Pb₂TiSnO₆ (#38); HSE03; calculated largest eigenvalue gap in the neighborhood of the Fermi level: 2.951 eV; calculated HOMO-LUMO energy gap ΔE_HL: 2.951 eV
Ti₄Fe₃Co (#229); PET-OMat-S (machine-learned potential); K_0: 177 GPa
RuNiSi₄ (#123), Si_Ni⁰ center, supercell size: 24 atoms; revPBE; electronic DOS in a window of about ±0.4 eV centered on the Fermi energy: 0.279 states/eV per atom
rutile TiO₂(1 0 0) slab, 4.6 Å slab; r2SCAN; IP: 8.3 eV [experiment: TiO2 (P42/mnm): ionisation energy = 8 eV ((110) face)]